First-principles data

Within mBEEF, AgNO3 (silver nitrate) (R-3c) is found to have a computed smallest direct gap of 2.297 eV.

calcium magnesium bismuth arsenide (Ca2MgBiAs) (Cmc21) was studied in DFT-HSE06, where its computed smallest direct gap equals 1.488 eV.

BaSbO3 (R-3) ((11-20) plane strained biaxially by -2.25%, remaining dimensions unchanged) was studied in evGW@r2SCAN, where its computed smallest direct gap equals 3.210 eV. As measured, unstrained BaSbO3 (breathing-distorted cubic perovskite, Fm-3m) has a smallest direct gap of 2.54 eV (powder, 300 K, diffuse reflectance spectroscopy).

Al2PAsO8 (Cmmm) ([001]–[100] shear strain: +3.6%) was studied in DFT-r2SCAN, where its computed smallest direct gap equals 2.675 eV.

Within DFT-HSE06, Sr2ZnTe2F2 (P-4m2) (+2.4% (100) biaxial strain) is found to have a computed smallest direct gap of 2.319 eV.

Within DFT-PBEsol, NaBaLaBr6 (P3) is found to have a computed smallest direct gap of 3.162 eV.

rubidium sodium sulfide (RbNaS) (F-43m) was studied in DFT-PBEsol, where its computed smallest direct gap equals 2.240 eV.

CaSrSeTe (R3m) was studied in HISS, where its computed smallest direct gap equals 3.621 eV.

Within WC, AlB4N5 (I-4) (+4.5% (001) biaxial strain) is found to have a computed smallest direct gap of 5.077 eV.

Within ωB97X, Sc2CdO4 (R3m) is found to have a computed smallest direct gap of 8.770 eV.

Within DFT-HSE06, barium phosphide (BaP) (C2/m) is found to have a computed smallest direct gap of 0.414 eV.

hexagonal Ge2Bi2Te5 was studied in HISS+SOC, where its computed smallest direct gap equals 0.199 eV.